At the r²SCAN level, CaPtPdGa$_2$ [No. 129] shows an average volume per atom of 18.6 Å^3/atom.
According to r²SCAN+SOC, TaReSi [No. 189] has an average volume per atom of 14.7 Å^3/atom.
At the GGA-PBEsol level, Fe$_2$Rh$_8$Zn$_2$SnPb$_3$ [No. 139] shows an average volume per atom of 15.3 Å^3/atom.
At the MACE-MPA-0 (machine-learned potential) level, SnTe$_3$ [No. 129] shows an average volume per atom of 32.6 Å^3/atom.
According to HSE, K$_2$MnI$_5$Cl [No. 107] has an average volume per atom of 38.5 Å^3/atom.
At the SevenNet-l3i5+D3(BJ) (machine-learned potential) level, Cu$_2$LaSbO$_2$SSe [No. 44] shows an average volume per atom of 16.2 Å^3/atom.
According to r²SCAN, MgRuIrGe [F-43m] has an average volume per atom of 13.9 Å^3/atom.
According to GGA-PBEsol, SrPuO$_4$ [No. 166] has an average volume per atom of 13.2 Å^3/atom.
According to r²SCAN, Ta$_2$WMn [No. 123] has an average volume per atom of 15.6 Å^3/atom.
At the GGA-PBEsol level, Ni$_4$GeSi [No. 31] shows an average volume per atom of 11.1 Å^3/atom.
According to SevenNet-l3i5 (machine-learned potential), HoMn$_2$Si$_2$ [No. 139] has an average volume per atom of 15.5 Å^3/atom. In the lab, it shows a volume of 15.93 Å³/atom (diffraction).
According to r²SCAN+rVV10, GeSeTe [No. 11] has an average volume per atom of 26.9 Å^3/atom.